{"formula": "Ba3Na3P2Sb", "sg": "P-62m", "xc": "PBEsol", "C13 [GPa]": 20.97, "C33 [GPa]": 72.74, "C44 [GPa]": 27.17, "ν (Hill average)": 0.218, "longitudinal wave velocity of the polycrystalline aggregate [km s⁻¹]": 3.945, "polycrystalline shear wave velocity [km s⁻¹]": 2.368}
{"formula": "CaGa2PbPd", "sg": "I4mm", "xc": "HSE03", "theoretical bandgap energy [eV]": 0.0}
{"formula": "CNTa2", "sg": "Cmc21", "xc": "r2SCAN", "cell volume per atom [Å³/atom]": 11}
{"formula": "C2MgO6Sr", "sg": "R-3", "xc": "r2SCAN", "cell volume per atom [Å³/atom]": 11}
{"formula": "AuFRb2", "sg": "Cmcm", "xc": "PET-MAD-S 1.6 (machine-learned potential)", "lowest optical-branch frequency at the BZ center (negative for an imaginary mode) [cm⁻¹]": -62.55}
{"formula": "FePt8Ru3", "sg": "C2/m", "xc": "r2SCAN", "remark": "not the ground state", "spin polarisation in the vicinity of the Fermi level [%]": 7.28, "largest local magnetic moment (spin contribution) [μ_B]": 3.535}
{"formula": "FMg2N", "sg": "I41/amd", "lab value": "volume 11.00 Å³/atom (diffraction)", "xc": "PET-OMat-S+D3(BJ) (machine-learned potential)", "cell volume per atom [Å³/atom]": 11}
{"formula": "ordered Ca0.25Sr0.75S", "sg": "P4/mmm", "xc": "HSE06", "theoretical Eg^dir [eV]": 3.398}
{"formula": "ordered ZrTa0.5Nb0.5Ge", "sg": "Immm", "xc": "HSE06", "density of states N(E) averaged over approximately EF ± 0.2 eV [states/eV per atom]": 0.365}
{"formula": "FH2K3", "sg": "Immm", "case": "pressure: 1.5 GPa", "xc": "r2SCAN", "remark": "without LO-TO splitting", "highest-frequency Γ mode without LO–TO splitting [cm⁻¹]": 759}
{"formula": "strontium hafnate (SrHfO3)", "sg": "R-3", "case": "(0001)-plane biaxial strain: +2%, cell clamped out of plane", "lab value": "SrHfO3 (Pnma): band gap 6.1 eV (film, spectroscopic ellipsometry)", "xc": "LDA", "theoretical Eg^dir [eV]": 4.289}
{"formula": "IrSrZn", "sg": "Imma", "xc": "PET-OMat-S (machine-learned potential)", "lowest optical-branch frequency at the BZ center (negative for an imaginary mode) [cm⁻¹]": -39.66}
{"formula": "BLiMgN2", "sg": "I-4m2", "xc": "PBEsol", "cell volume per atom [Å³/atom]": 13}
{"formula": "BiAg2GaS4", "sg": "I-4", "xc": "MS-B86bl", "theoretical bandgap energy [eV]": 1.7}
{"formula": "Na2AgAuSe2", "sg": "P-6m2", "case": "on the lattice of Na2AgAuTe2", "xc": "MACE-MPA-0 (machine-learned potential)", "remark": "without LO-TO splitting", "highest-frequency Γ mode without LO–TO splitting [cm⁻¹]": 126}
{"formula": "Ba3Ca", "sg": "P-6m2", "xc": "HSE06", "E_f [eV atom⁻¹]": 0.1}